DFT results

TiCuAl5 (R3m), V substituting for Ti, 1 in 4 by DFT-PBEsol -> lattice parameter a 2.798 Å, cell parameter along the c axis 47.38 Å, average distance from the impurity site to the 12 nearest atoms 2.749 Å, lattice volume change on a per-atom basis -0.991 %
rhombohedral Ti2S3 (R-3), substitutional Sb on the S site, on 1 of 18 sublattice sites by DFT (r2SCAN) -> lattice parameter a 5.969 Å, cell parameter along the c axis 17.49 Å, average distance from the impurity site to the 4 nearest atoms 2.722 Å, lattice volume change on a per-atom basis 2.062 %
tetragonal LaYRu2Si2 (P4mm), substitutional Ti on the Y site, on 1 of 4 sublattice sites by DFT-PBEsol -> lattice parameter a 4.159 Å, cell parameter along the c axis 6.787 Å, average distance from the impurity site to the 10 nearest atoms 2.908 Å, lattice volume change on a per-atom basis -1.195 %
orthorhombic HfPdSb (Pnma), substitutional Cd on the Sb site, on 1 of 8 sublattice sites by DFT (r2SCAN) -> lattice parameter a 6.622 Å, cell length b 4.435 Å, cell parameter along the c axis 7.902 Å, average distance from the impurity site to the 9 nearest atoms 2.856 Å, lattice volume change on a per-atom basis 0.023 %
monoclinic LaRuSn (C2/m) by DFT (r2SCAN) -> lattice parameter a 11.87 Å, cell length b 4.868 Å, cell parameter along the c axis 5.177 Å
orthorhombic Si2CN4 (Aea2), substitutional Sn on the C site, on 1 of 4 sublattice sites by hybrid DFT (HSE06) -> lattice parameter a 5.466 Å, cell length b 13.86 Å, cell parameter along the c axis 4.868 Å, average distance from the impurity site to the 2 nearest atoms 1.867 Å, lattice volume change on a per-atom basis -2.451 %
orthorhombic AgCNS (Pnnm), Pb substituting for Ag, 1 in 8 by DFT (r2SCAN) -> lattice parameter a 6.970 Å, cell length b 11.76 Å, cell parameter along the c axis 4.043 Å, d_avg (doped site to nearest atom) 2.394 Å, lattice volume change on a per-atom basis 2.164 %
Rb4HfTe4 (I-42m), S substituting for Te, 1 in 16 by hybrid DFT (HSE06) -> lattice parameter a 7.508 Å, cell parameter along the c axis 14.70 Å, d_avg (doped site to nearest atom) 2.346 Å, lattice volume change on a per-atom basis -1.463 %
monoclinic MgAu2F8 (P2_1/c), substitutional Br on the F site (site 1 of 4), on 1 of 32 sublattice sites by DFT (r2SCAN) -> lattice parameter a 5.546 Å, cell length b 5.607 Å, cell parameter along the c axis 10.94 Å, average distance from the impurity site to the 2 nearest atoms 2.515 Å, lattice volume change on a per-atom basis 4.876 %
orthorhombic PdSi2P3 (Imm2), substitutional As on the P site (next to 2 Pd and 2 Si), on 1 of 15 sublattice sites by DFT (r2SCAN) -> lattice parameter a 3.547 Å, cell length b 11.34 Å, cell parameter along the c axis 5.509 Å, average distance from the impurity site to the 4 nearest atoms 2.404 Å, lattice volume change on a per-atom basis 0.776 %
monoclinic Cu2GeTe3 (Cm), substitutional Pd on the Cu site, on 1 of 10 sublattice sites by DFT (r2SCAN) -> lattice parameter a 7.342 Å, cell length b 12.69 Å, cell parameter along the c axis 4.268 Å, average distance from the impurity site to the 4 nearest atoms 2.604 Å, lattice volume change on a per-atom basis 0.472 %
hexagonal Ta2VN3 (P-6m2), substitutional C on the N site (next to 6 Ta), on 1 of 12 sublattice sites by DFT (r2SCAN) -> lattice parameter a 2.897 Å, cell parameter along the c axis 8.407 Å, average distance from the impurity site to the 6 nearest atoms 2.210 Å, lattice volume change on a per-atom basis 0.505 %
wolframite InTaO4 (P2/c) by hybrid DFT (HSE06) -> lattice parameter a 4.836 Å, cell length b 5.798 Å, cell parameter along the c axis 5.164 Å, angle between the a and c axes of the conventional cell 91.36 degrees; vs measured: a = 4.826, b = 5.775, c = 5.155 Å (wolframite, powder XRD, on the paper's own axes)
orthorhombic NbCoAs (Pnma) by DFT-PBEsol -> lattice parameter a 6.223 Å, cell length b 3.716 Å, cell parameter along the c axis 7.061 Å, ρ_calc 9.224 g/cm³, mean nearest-neighbour (NN) spacing 2.411 Å, shortest interatomic distance 2.311 Å
trigonal CV2 (P-3m1), substitutional Bi on the vanadium site, 16.7% Bi substitution by DFT (r2SCAN) -> lattice parameter a 2.904 Å, cell parameter along the c axis 5.292 Å, average distance from the impurity site to the 3 nearest atoms 2.725 Å, lattice volume change on a per-atom basis 19.79 %
Ba2VN3 (Cmcm) by DFT (r2SCAN) -> lattice parameter a 12.03 Å, cell length b 6.501 Å, cell parameter along the c axis 5.849 Å
orthorhombic V5Au (Cmmm) by DFT (r2SCAN) -> lattice parameter a 4.413 Å, cell length b 12.26 Å, cell parameter along the c axis 3.067 Å
In2AlN2As (P3m1), Se substituting for As, 1 in 4 by DFT (r2SCAN) -> lattice parameter a 3.687 Å, cell parameter along the c axis 9.070 Å, average distance from the impurity site to the 4 nearest atoms 2.517 Å, lattice volume change on a per-atom basis 0.908 %
rhombohedral GaS (R-3m) by HSE06+D3 -> lattice parameter a 3.592 Å, cell parameter along the c axis 23.72 Å; vs measured: a = 3.605, c = 23.45 Å (3-layer polytype, powder X-ray diffraction)
trigonal BaCa2Br6 (P-31m) by hybrid DFT (HSE06) -> lattice parameter a 7.473 Å, cell parameter along the c axis 6.970 Å
tetragonal Sc3ZrGa12 (P4/mmm) by DFT (r2SCAN) -> lattice parameter a 4.071 Å, cell parameter along the c axis 16.34 Å
hexagonal Cd3SSeTe (P6_3mc), substitutional Br on the S site, on 1 of 6 sublattice sites by DFT (r2SCAN) -> lattice parameter a 4.427 Å, cell parameter along the c axis 21.49 Å, average distance from the impurity site to the 4 nearest atoms 2.955 Å, lattice volume change on a per-atom basis 2.405 %
CaCuPtGe2 (I-4m2), Hf substituting for Ca, 1 in 5 by DFT (r2SCAN) -> lattice parameter a 4.148 Å, cell parameter along the c axis 10.24 Å, average distance from the impurity site to the 16 nearest atoms 3.206 Å, lattice volume change on a per-atom basis -2.836 %
filled skutterudite NdRu4Sb12 by DFT-PBEsol -> lattice parameter a 9.261 Å; vs measured: a = 9.264 Å (X-ray diffraction)